| Compound | Space group | expt. | Functional | V/N [Å³/atom] |
|---|---|---|---|---|
| In2AlAsSb2 | P3m1 | - | DFT (PBE) | 32.0 |
| LuYO3 | P3m1 | - | SevenNet-0 (machine-learned potential) | 13.3 |
| orthorhombic GeSi2 | Imma | - | DFT (PBE) | 21.5 |
| monoclinic PtZrSe2Te2 | Pm | - | PBE+D3(BJ) | 23.9 |
| delafossite InAgO2 | - | volume 14.63 Å³/atom (diffraction) | DFT (PBE) | 15.3 |
| yellow TlI | - | volume 38.86 Å³/atom (diffraction) | DFT-LDA | 35.4 |
| Sn8Ge4PbSi3 | P3m1 | - | DFT (PBEsol) | 28.8 |
| orthorhombic Pt2GeSi | Pmn2_1 | - | DFT (PBE) | 16.1 |
| tetragonal AlGa2As2Sb | I-4m2 | - | PET-OMat-S+D3(BJ) (machine-learned potential) | 24.8 |
| tetragonal Co3VN | P4/mmm | - | MACE-MPA-0 (machine-learned potential) | 10.3 |
| cubic TiS2 | Fd-3m | TiS2 (C2/m): volume 39.12 Å³/atom (diffraction) | DFT (PBE) | 19.7 |
| tetragonal MgTe3 | P-42_1m | - | rVV10 | 35.3 |
| monoclinic MoW2Nb2 | C2/m | - | PET-MAD-S 1.6 (machine-learned potential) | 16.7 |
| AgCu6 | C2/m | - | DFT (PBEsol) | 12.2 |
| orthorhombic W2Ta | Fmmm | - | PET-OMat-S (machine-learned potential) | 16.8 |
| orthorhombic FeSb2 | Pnnm | volume 20.32 Å³/atom (diffraction) | MACE-MPA-0 (machine-learned potential) | 20.2 |
| orthorhombic HfSiO4 | Fmmm | HfSiO4 (I41/amd): volume 10.73 Å³/atom (diffraction) | DFT (PBEsol) | 23.5 |
| monoclinic Bi4Se4IBr3 | Pm | - | DFT (PBEsol) | 30.2 |
| Fe6AsP2 | P-6 | - | DFT (PBE) | 11.6 |
| ilmenite TiCdO3 | - | volume 11.85 Å³/atom (diffraction) | BLYP | 12.6 |
| trigonal Al6NiPt3 | P3m1 | - | DFT (PBEsol) | 15.3 |
| tetragonal TaHfC2 | P4/mmm | - | DFT (PBE) | 11.8 |
| monoclinic Al3Ti4Si4Ge | C2 | - | DFT (PBE) | 15.3 |
| Ti4PdPt3Sn4 | P-43m | - | PET-OMAD-S (machine-learned potential) | 19.4 |
| B2 RuSc | Pm-3m | volume 16.43 Å³/atom (diffraction) | PET-OMat-S (machine-learned potential) | 16.6 |
| hexagonal NiCo | P-6m2 | - | MEAM (force field) | 11.0 |
| orthorhombic Sn2SiGeO8 | Immm | - | DFT (r2SCAN) | 10.3 |
| Na4PdPtAs4 | C2/m | - | DFT (PBE) | 23.3 |
| AlBN2 | P3m1 | - | PET-OMAD-S (machine-learned potential) | 8.2 |
| monoclinic Ga2TeSSe | Cc | - | DFT (PBEsol) | 25.5 |
| cubic AlAs | - | volume 22.67 Å³/atom (diffraction) | DFT (PBEsol) | 22.9 |
| orthorhombic Si2GeO6 | C222 | - | DFT (PBEsol) | 14.7 |